| formula | symmetry | system | method | remark | result | experiment |
|---|---|---|---|---|---|---|
| CoCuAl2 | P4/mmm | at 2.5 GPa | PW91 | - | density of states within about 0.2 eV of the Fermi energy 0.402 states/eV per atom; mean Fermi speed 5.322 10⁵ m/s; spin polarization P close to the Fermi level 1.48 %; largest on-site spin moment 0.435 Bohr magnetons | - |
| InGaTe2 | P-6m2 | - | PBE+D3(BJ) | - | V/N 32 Å^3/atom | - |
| Ga4N3As | P3m1 | - | DFT-PBEsol | - | V/N 14 Å^3/atom | - |
| trigonal WReSTe3 | P3m1 | - | DFT-PBE | - | density of states within about 0.2 eV of the Fermi energy 0.510 states/eV per atom | - |
| tetragonal PtH4 | I4_1md | -1% biaxial strain in the (001) plane | DFT-PBEsol | without LO-TO splitting | top zone-centre optical mode 2291 cm^-1 | - |
| monoclinic YAl3O6 | C2/m | -3.6% biaxial strain in the (001) plane, other dimensions held | vdW-DF-cx | - | electron band mass 0.44 m_0 | - |
| trigonal MgCdZnO3 | P3m1 | -3% biaxial strain in the (0001) plane | PET-OMat-S (machine-learned potential) | - | E_strained − E_unstrained 17.96 meV/atom; average in-plane normal stress (+ tensile, − compressive) -8.893 GPa | - |
| orthorhombic TiNbSi4 | Amm2 | - | PET-OMat-S (machine-learned potential) | - | V/N 15 Å^3/atom | - |
| cubic Pb2SSe | Fd-3m | - | DFT-PBE | - | electron band mass 0.14 m_0 | - |
| orthorhombic Pb3HfTi2O9 | Cmmm | at 6 GPa | DFT (r2SCAN) | - | unit cell dimension a 5.599 Å; unit cell dimension b 16.78 Å; lattice parameter c 3.983 Å; density ρ 9.226 g/cm³; mean nearest-neighbor separation 2.079 Å; shortest O nearest-neighbour distance 1.896 Å | - |
| orthorhombic CuBiSCl2 | Cmcm | +1% uniaxial strain along [100] | PBE+D3(BJ) | - | unit cell dimension a 4.054 Å; unit cell dimension b 12.47 Å; lattice parameter c 8.445 Å; density ρ 5.842 g/cm³; mean nearest-neighbor separation 2.553 Å; shortest Bi nearest-neighbour distance 2.707 Å | CuBiSCl2 (orthorhombic Cmcm): a = 3.978, b = 12.763, c = 8.604 Å (precession-assisted 3D electron diffraction, on the paper's own axes) |
| ZB InP | - | +2% uniaxial strain along [111] | PET-MAD-S 1.6+D3(BJ) (machine-learned potential) | - | E_strained − E_unstrained 3.298 meV/atom; σ (uniaxial, tension positive) 2.066 GPa | - |